Zn2SeS (P-4m2)
functional: DFT-HSE06
calculated minimum direct band gap: 2.81 eV
calculated E_gap with SO coupling: 2.71 eV

ZnCaLi4 (#65), (110) surface plane
functional: RPBE
ΔE_ads of undissociated N2 at the RPBE level: -1.34 eV

KCuIn2S4 (R3m)
functional: r2SCAN+rVV10
average volume per atom: 21.3 A^3/atom

AgScTe2 (P3m1)
functional: r2SCAN+rVV10
density: 5.87 g cm⁻³
energy relative to competing phases: 46 meV/atom
energy of cohesion: 3.96 eV per atom

SbTe (#164)
functional: rev-vdW-DF2
ΔHf: -0.10 eV per atom

AgSmTe2 (#14)
functional: r2SCAN+rVV10
ΔHf: -1.09 eV per atom

orthorhombic CrBiO3
functional: DFT-HSE06
max. atomic moment: 2.43 Bohr magnetons
volume magnetization μ0M: 0.00 T
magnetic energy difference ΔE = E_other − EFM (lowest-energy other order): -33 meV per magnetic atom
observed: CrBiO3 (C2/c): saturation moment per atom 0.01 μB (in a saturating field, approximate weak net moment of antiferromagnet, below 120 K); CrBiO3 (monoclinic distorted perovskite, C2/c): ordered moment 2.55 μB (powder, for Cr, neutron diffraction)

Ru3Ta2Sr (#123)
functional: DFT-r2SCAN
density: 11.49 g cm⁻³
energy of cohesion: 6.32 eV per atom
D(EF): 0.44 per eV per atom